HfSSe (Pm, No. 6), -1.5% biaxial strain in the (001) plane
functional: PBE+D3(BJ)
longest distance from Se to its first shell of neighbours: 2.662 Å
strain normal to the (001) plane: 0.561 %

platinum sulfide PtS<sub>2</sub> (P-3m1, No. 164), +0.8% biaxial strain in the (0001) plane
functional: PET-MAD-S 1.6+D3(BJ) (machine-learned potential)
remark: doubtful: it relaxed to a cell whose proportions differ from the given one's by over 8%; without LO-TO splitting
highest zone-center phonon frequency: 347 cm⁻¹
observed: PtS2 (P-3m1): highest zone-centre phonon = 343 cm⁻¹ (film, Raman)

ordered AlAs<sub>0.5</sub>Sb<sub>0.5</sub> (P3m1, No. 156)
functional: PET-OMat-S (machine-learned potential)
shear modulus (Hill average): 31.91 GPa
Young's modulus (Hill average): 80.62 GPa
elastic constant C11: 102.1 GPa
elastic constant C12: 38.03 GPa
elastic constant C13: 28.51 GPa
elastic constant C33: 116.8 GPa

cobalt copper silicide CoCuSi<sub>2</sub> (Pmc2<sub>1</sub>, No. 26), +2.25% biaxial strain in the (001) plane
functional: DFT-PBEsol
volume: 12 Å³ per atom